Simulation summary

* Li5 Pb3 Pd6 (space group Cm): DFT-r2SCAN magnetic moment 0.0 Bohr magnetons per atom
* B1 Br1 Mg2 N2 (space group C2/m): DFT-r2SCAN bulk modulus B 40 GPa
* barium vanadium trisulfide (space group P4/mmm): DFT-r2SCAN maximum atomic magnetic moment μ_max 1.06 μ_B, saturation magnetization 0.00 T, magnitude of the spin polarisation of the Fermi-level density of states 0.0 %, energetic preference for ferromagnetism over the lowest-lying alternative ordering -15 meV per magnetic atom
* Cs3Bi (space group Fm-3m): DFT-r2SCAN ΔE_f -0.5 eV per atom
* thallium magnesium trichloride (space group Pnma): DFT-HSE06 theoretical minimum direct band gap 5.30 eV
* I4 Si1 Sr4 (space group C2/m): DFT-HSE06 theoretical band gap 1.0 eV
* DyCuOSe (space group P4/nmm): r²SCANh atomic volume 16 A^3/atom
* LaCmO3 (space group P3m1): DFT-HSE06 theoretical band gap 5.1 eV
* Al3 Pa1 (space group I4/mmm): DFT-r2SCAN ΔE_f -0.1 eV per atom
* Li2Cu2O3 (space group C2/m): DFT-r2SCAN magnetic moment 0.0 Bohr magnetons per atom
* F4 Mn1 Na4 O1 (space group P3m1): r²SCAN+U density 3.18 g/cm^3, formation energy ΔE_cp relative to the most competing phases 26 meV per atom
* Ge3 Li2 Zr3 (space group P6_3/mcm), non-spin-polarized: DFT-r2SCAN density 5.63 g/cm^3, crystal binding energy relative to isolated atoms 4.61 eV per atom, N(E_F) 0.21 per eV per atom
* P2-type K2Mg2TeO6: r²SCAN+rVV10 magnetic moment 0.0 Bohr magnetons per atom
* Bi1 F1 O3 Th1 (space group P4/nmm): DD-r²SCANH with spin-orbit coupling DD-r²SCANH E_g(min. direct) − E_g(fundamental) 0.49 eV
* Sr2YTaO6 (space group R-3): r²SCANh theoretical band gap 5.3 eV; vs expt.: Sr2YTaO6 (P21/c): optical gap = 4.7 eV (at room temperature, from the onset of optical absorption)
* Cs4PtCN2 (space group C2/m): DFT-HSE06 theoretical minimum direct band gap 2.42 eV
* Co5 Lu1 Pt4 (space group I4/mmm): DFT-r2SCAN atomic volume 14 A^3/atom
* Mg1 S2 Zn1 (space group I-42d): PBE0 bandgap calculated with the PBE0 hybrid functional 4.62 eV
* Al2 P4 Sr3 (space group C2/c): r²SCAN, on the structure from HSE06, of the electrons alone, at long wavelengths r2SCAN refractive index 2.700, r2SCAN birefringence 0.120
* Cu2 Li1 Se4 V1 (space group Pma2): r²SCAN+rVV10 density 4.68 g/cm^3, formation energy ΔE_cp relative to the most competing phases 46 meV per atom, crystal binding energy relative to isolated atoms 3.90 eV per atom
* V2BeB6 (space group P6/mmm): DFT-r2SCAN magnetic moment 0.0 Bohr magnetons per atom
* Co3 Li4 O7 (space group P1): r²SCAN+U density 4.66 g/cm^3
* NaCdOF (space group P4/nmm): DFT-r2SCAN atomic volume 13 A^3/atom
* vanadium dihydride (space group I4/mmm): DFT-r2SCAN ΔE_f -0.3 eV per atom